Computed values

formula & space group & observed & method & volume [Å³/atom] \\
\hline
tetragonal VCuAgO$_4$ & I-4 & - & DFT (r2SCAN) & 13.8 \\
monoclinic Pt$_3$Cs$_2$O$_8$ & C2/m & - & DFT (r2SCAN) & 17.3 \\
triclinic C$_{18}$H$_{28}$CuF$_2$N$_4$O$_6$ & P-1 & - & r2SCAN+rVV10 & 8.9 \\
dilithium 4,4'-biphenyldicarboxylate (C$_{14}$H$_8$Li$_2$O$_4$) & - & - & r2SCAN+rVV10 & 9.3 \\
cubic SnGa$_3$ & Fm-3m & - & DFT (r2SCAN) & 20.7 \\
tetragonal ZnScLa$_4$ & P4/mmm & - & DFT (r2SCAN) & 32.0 \\
hexagonal Zn$_4$ZrLa & P6/mmm & - & DFT (r2SCAN) & 20.1 \\
orthorhombic Au$_8$CuMg$_2$ & Immm & - & DFT (r2SCAN) & 17.4 \\
orthorhombic Pa$_2$CuLiS$_5$ & Cmc2$_1$ & - & DFT (r2SCAN) & 18.8 \\
rhombohedral Al$_{12}$Ir$_6$Ca & R-3m & - & DFT (r2SCAN) & 16.8 \\
Hf2Ti4TaNb2 & P-1 & - & DFT (r2SCAN) & 18.8 \\
tetragonal Rh$_2$NbTa & P4/mmm & - & DFT (r2SCAN) & 15.6 \\
Mo3Ni & Cmmm & - & DFT (r2SCAN) & 14.3 \\
monoclinic NpY$_2$Na$_2$S$_6$ & C2/m & - & r2SCAN+rVV10 & 24.4 \\
orthorhombic Pd$_3$RhSb$_2$ & Ibam & - & DFT (r2SCAN) & 17.8 \\
orthorhombic PtCo$_5$Mn$_6$ & Immm & - & DFT (r2SCAN) & 12.1 \\
hexagonal GaNi$_2$Ba & P6$_3$/mmc & - & DFT (r2SCAN) & 20.8 \\
tetragonal Ga$_7$NiSr$_2$ & P-4m2 & - & DFT (r2SCAN) & 19.9 \\
orthorhombic Rb$_4$CsH$_5$ & Immm & - & r2SCAN+rVV10 & 27.3 \\
Sr3FeRuO7 & I4mm & - & r2SCAN+U & 13.2 \\
triclinic FeCdLi$_2$F$_6$ & P1 & - & r2SCAN+U & 11.3 \\
Au4Ga & Cmmm & - & DFT (r2SCAN) & 18.4 \\
TlMo6S8 & R-3 & - & DFT (r2SCAN) & 19.6 \\
monoclinic Pd$_5$CoTi$_6$ & C2/m & - & DFT (r2SCAN) & 15.2 \\
tetragonal CuPd$_2$CaAs & P4/nmm & - & DFT (r2SCAN) & 17.8 \\
monoclinic Y$_6$AsTe$_3$S$_2$ & C2/m & - & r2SCAN+rVV10 & 25.4 \\
hexagonal VCrSe$_4$ & P-6m2 & - & r2SCAN+rVV10 & 20.4 \\
NiSn4 & Fddd & - & DFT (r2SCAN) & 23.6 \\
monoclinic Y$_2$HoRb$_3$Se$_6$ & C2/m & - & r2SCAN+rVV10 & 30.0 \\
orthorhombic CuPd$_3$Ba$_4$ & Pmm2 & - & DFT (r2SCAN) & 31.1 \\
tetragonal CoFeBaP$_2$ & I-4m2 & - & DFT (r2SCAN) & 18.4 \\
α2-ZnAu$_3$ & - & volume 16.26 Å³/atom (diffraction) & DFT (r2SCAN) & 16.6 \\